Task: estimate the r2SCAN+U result for Fe4NiMgO8 [No. 12].
Answer: volume 10 Å3/atom

Task: estimate the r²SCAN result for 2H-NiAgO2 [No. 194].
Answer: volume 11 Å3/atom
When NiAgO2 (R-3m) is measured, the volume is 11.45 Å³/atom (diffraction).

Task: estimate the HSE result for Bi2Sn2KRb [No. 156].
Answer: volume 40 Å3/atom

Task: estimate the r²SCAN result for spinel-type BeP2N4.
Answer: volume 8 Å3/atom

Task: estimate the r²SCAN result for Li6PdBr8 [Immm].
Answer: volume 22 Å3/atom

Task: estimate the r²SCAN result for kesterite Cu2CdGeS4 [I-4].
Answer: volume 20 Å3/atom
In experiments on Cu2CdGeS4 (Pmn21), the volume is 19.85 Å³/atom (diffraction).

Q: What does r²SCAN give for Au7Rb3 [No. 65]?
A: The volume is 28 Å3/atom.
When it is measured, the volume is 26.89 Å³/atom (diffraction).

Task: estimate the r²SCAN result for Co6FeTi2Ge3 [No. 71].
Answer: volume 12 Å3/atom

Task: estimate the r2SCAN+U result for TiNiBi2O6 [No. 7].
Answer: volume 13 Å3/atom

Q: What does GGA-PBE give for GaNiHf [No. 187]?
A: The volume is 16 Å3/atom.

Q: What does r²SCAN give for LaPtBe [P63/mmc]?
A: The volume is 21 Å3/atom.

Q: What does GGA-PBE give for SrAuP [P63/mmc]?
A: The volume is 24 Å3/atom.

Q: What does r²SCAN give for BiPb3Au3Li [No. 186]?
A: The volume is 26 Å3/atom.

Task: estimate the r²SCAN result for NbTa2UC4 [No. 166].
Answer: volume 12 Å3/atom

Task: estimate the r2SCAN+rVV10 result for CuAgK2Cl6 [No. 14].
Answer: volume 24 Å3/atom

Q: What does GGA-PBE give for CaYAu2 [Fm-3m]?
A: The volume is 23 Å3/atom.